r²SCAN run on Na2Pd3Se4 in Immm finished: volume = 21.3 A^3/atom
r²SCAN run on rhombohedral NaAuH2 in No. 166 finished: crystallographic density Dx = 6.38 g cm⁻³, formation energy ΔEcp relative to the most competing phases = -18 meV atom⁻¹, atomisation energy per atom = 2.53 eV/atom
HSE run on orthorhombic KKrTeF7 in No. 63 finished: calculated band gap = 5.18 eV
r²SCAN run on tetragonal BaZnSbP in No. 129 finished: formation energy = -0.82 eV/atom
r²SCAN run on Ba2LaPuO6 in Fm-3m finished: net spin moment = 0.00 μB/atom
r²SCAN+U run on Li2Mn2(SO4)3 in Fmm2, element: Li finished: average binding energy of the Li atoms = 4.80 eV/atom, average voltage for complete lithium deintercalation = 4.80 V, ΔV/V0 on Li insertion (V0 = volume of the Li-free host) = 6.7 %, mean Li extraction potential from full to zero Li content = 4.80 V
r²SCAN run on orthorhombic BaMo3O3N2 in No. 53 finished: shear modulus G = 137 GPa, modulus of elasticity in tension = 343 GPa
PBEsol+DMFT at 1200 K with U = 7 eV and J = 0.7 eV, paramagnetic run on orthorhombic BaPrNiO4 in No. 65, u: 7.0, j: 0.7, double counting: following, kelvin: 1200 (remark: 4f levels left out; 4f moments left out) finished: DMFT bandgap Eg in the PM phase = 0.3 eV, maximum persistent local magnetic moment along one axis in the paramagnetic state (DMFT) = 1.5 μ_B, maximum instantaneous local moment along a single axis (DMFT) = 1.67 μ_B
HSE run on Li2B4O7 in C2 finished: calculated Eg^dir = 7.37 eV [expt.: Li2B4O7 (I41cd): optical gap 7.3 eV (absorption edge)]
the RPA on formation and cohesion (on PBE's orbitals) run on B2 ScIr finished: RPA energy of formation ΔEf = -1.07 eV/atom, RPA cohesive energy = 6.39 eV/atom [expt.: formation enthalpy -179.4 kJ/mol (powder, direct synthesis calorimetry)]
r²SCAN+rVV10 run on hexagonal ThAu2 in No. 191 finished: crystallographic density Dx = 15.51 g cm⁻³, atomisation energy per atom = 5.45 eV/atom, N(EF) = 0.507 per eV per atom
r²SCAN run on tetragonal CsFeP in No. 129 finished: largest atom-resolved magnetic moment = 2.68 μ_B, volume magnetization μ0M = 0.00 T, absolute spin polarisation at the Fermi level = 0.0 %, energy by which FM order is favored over the best competing order = -282 meV per magnetic atom